Computed values

Crystal	Symmetry	Case	Functional	Remark	Highest phonon wavenumber at q = 0 (without LO–TO splitting) [1/cm]	experiment
CO2	P6222	-	DFT-PBEsol	without LO-TO splitting	1243	CO2 (alpha-CO2 (cubic), Pa-3): highest zone-centre phonon = 2344 cm⁻¹ (film, 65 K, infrared transmission spectroscopy)
rutile-type silicon(IV) oxide	-	at p = 9 GPa	DFT-PBE	without LO-TO splitting	944	SiO2 (P42/mnm) at ambient pressure: highest zone-centre phonon = 966.2 cm⁻¹ (Raman)
In2AsSb	P-4m2, no. 115	-	DFT-PBEsol	without LO-TO splitting	199	-
Fe4O3S3	R32, no. 155	-	PET-OMat-S (machine-learned potential)	not the ground state; without LO-TO splitting	495	-
In3GaP3Sb	Pmm2, no. 25	-	PET-MAD-S 1.6 (machine-learned potential)	without LO-TO splitting	332	-
CsCl-type ruthenium monoaluminide	-	at p = 4 GPa	DFT (LDA)	without LO-TO splitting	336	-
InGa3N3As	P3m1, no. 156	-	GFN1-xTB (tight binding)	without LO-TO splitting	483	-
3C-SiC	F-43m	-	DFT-PBEsol	without LO-TO splitting	786	highest zone-centre phonon = 797.5 cm⁻¹ (3C (zinc blende), 292 K, FTIR reflectance)
WMoO6	Amm2, no. 38	+3% uniaxial deformation along [010]	DFT-PBE	without LO-TO splitting	947	-
Zn2SeS	P-4m2, no. 115	+2% biaxial strain in (001), no Poisson relaxation	CHGNet 0.3.0 (machine-learned potential)	without LO-TO splitting	216	-
FeNi	Pm-3m, no. 221	-	SevenNet-0 (machine-learned potential)	without LO-TO splitting	275	-
Sc3InBN5	I4mm, no. 107	-	PET-OMAD-S (machine-learned potential)	without LO-TO splitting	1098	-
GeSi3	R3m	+1.5% biaxial strain in the (0001) plane, other dimensions held	SevenNet-l3i5 (machine-learned potential)	without LO-TO splitting	424	Si0.75Ge0.25 (diamond-type random alloy, Fd-3m): highest zone-centre phonon = 502 cm⁻¹ (film, 300 K, Raman scattering)
cubic zinc monosulfide	-	+3% shear deformation between [110] and [001]	Stillinger-Weber (force field)	without LO-TO splitting	475	unstrained ZnS (F-43m): highest zone-centre phonon = 277 cm⁻¹ (Raman scattering at room temperature)
In5AlP6	Cm	-	SevenNet-0 (machine-learned potential)	without LO-TO splitting	367	-
HfZrN2	P4/mmm, no. 123	-	PET-OMAD-S (machine-learned potential)	without LO-TO splitting	526	-